Computed values

Within r²SCAN+D4, skippenite (Bi2TeSe2) is found to have an average volume per atom of 31.2 Å³ per atom. When Bi2TeSe2 (R-3m) is measured, the volume is 29.43 Å³/atom (diffraction). tr6-calcium disilicide was studied in r²SCAN, where its average volume per atom equals 21.9 Å³ per atom. Experimentally, CaSi2 (P-3m1) has a volume of 22.25 Å³/atom (diffraction).